Ag2LiRhH6 (space group Fm-3m) by PET-OMAD-S (machine-learned potential) => average volume per atom 8.3 Å^3/atom
ordered TiTa0.5Nb0.5N2 (space group I4/mmm) by PBEsol => average volume per atom 9.9 Å^3/atom
NbSnSe2 (space group P-6m2) by N12 => average volume per atom 22.7 Å^3/atom
ordered In0.5Al0.5Sb (space group R3m), +0.8% uniaxial strain along [11-20] by PBEsol => average volume per atom 31.9 Å^3/atom
CaLaAsSe (space group R3m) by r²SCAN => average volume per atom 28.4 Å^3/atom
VSi2 (space group Fddd) by r²SCAN => average volume per atom 12.5 Å^3/atom; vs experiment: VSi2 (P6422): volume 12.82 Å³/atom (diffraction)
Ir5RhSi4 (space group C2/m) by MACE-MPA-0 (machine-learned potential) => average volume per atom 14.4 Å^3/atom
BaEu4Li (space group P4/mmm) by r²SCAN => average volume per atom 43.0 Å^3/atom
Al2TeSBr2 (space group P-1) by HSE06+D3 => average volume per atom 31.4 Å^3/atom
ordered RbIBr0.5Cl0.5 (space group Cm) by HISS => average volume per atom 44.6 Å^3/atom
Cs3Ag2AuCl6 (space group C2/m) by HSE06 => average volume per atom 50.2 Å^3/atom
BaCaBiSbO6 (space group R3) by MACE-MPA-0 (machine-learned potential) => average volume per atom 15.5 Å^3/atom
Y3Ag2AuCu3In3 (space group Imm2) by r²SCAN+D3(BJ)-ATM+SOC => average volume per atom 19.3 Å^3/atom
SrMgCu2Ga2 (space group P-3m1) by r²SCAN => average volume per atom 19.5 Å^3/atom
Au2InSn2Sb (space group P-4m2) by PBEsol => average volume per atom 24.7 Å^3/atom
Cu3Au-type VIr3, at 6 GPa by HSE06 => average volume per atom 13.4 Å^3/atom; vs experiment: VIr3 (Pm-3m) at ambient pressure: volume 13.83 Å³/atom (diffraction)
CrB-type CaSi (space group Cmcm) by PBEsol => average volume per atom 23.1 Å^3/atom; vs experiment: volume 24.22 Å³/atom (diffraction)
CuAu-I ordered In0.5Ga0.5As (space group P-4m2), +2% uniaxial strain along [001] by r²SCAN => average volume per atom 25.7 Å^3/atom
AuCu3 (space group I4/mmm) by BEEF-vdW => average volume per atom 14.0 Å^3/atom; vs experiment: AuCu3 (Pm-3m): volume 13.08 Å³/atom (diffraction)
ordered BeCdSe0.5Te1.5 (space group Amm2) by PET-OMat-S (machine-learned potential) => average volume per atom 27.4 Å^3/atom
MgZn2O3 (space group Pmm2) by r²SCAN => average volume per atom 11.8 Å^3/atom
2H-GaP, +0.75% biaxial strain in the (10-10) plane by optB88-vdW => average volume per atom 21.0 Å^3/atom; vs experiment: unstrained GaP (F-43m): volume 20.24 Å³/atom (diffraction)
MgZn2SeTe2 (space group Imm2) by r²SCAN+D3(BJ)+SOC => average volume per atom 27.5 Å^3/atom
LaNiZnGa2 (space group I-4m2) by MACE-MPA-0 (machine-learned potential) => average volume per atom 19.0 Å^3/atom
ordered Hf0.5Zr0.5Br4 (space group P2) by r²SCAN+D3(BJ) => average volume per atom 32.5 Å^3/atom
Zr2GaSb3 (space group P-4m2) by SevenNet-0 (machine-learned potential) => average volume per atom 22.8 Å^3/atom
Ca2Y2AgAuTe6 (space group Amm2), -1% biaxial strain in the (001) plane by PBEsol => average volume per atom 27.8 Å^3/atom
NOBrF4 (space group I4cm), at 3 GPa by rVV10 => average volume per atom 13.6 Å^3/atom
ordered Hf0.5Ti0.5Nb4 (space group Cmmm) by SOGGA => average volume per atom 17.6 Å^3/atom
MoAsP (space group Pmn2_1) by PBEsol => average volume per atom 17.2 Å^3/atom
CrReNi8 (space group P4/m) by r²SCAN => average volume per atom 10.8 Å^3/atom
B2AsN (space group P-4m2), at 2 GPa by r²SCAN+D4 => average volume per atom 9.4 Å^3/atom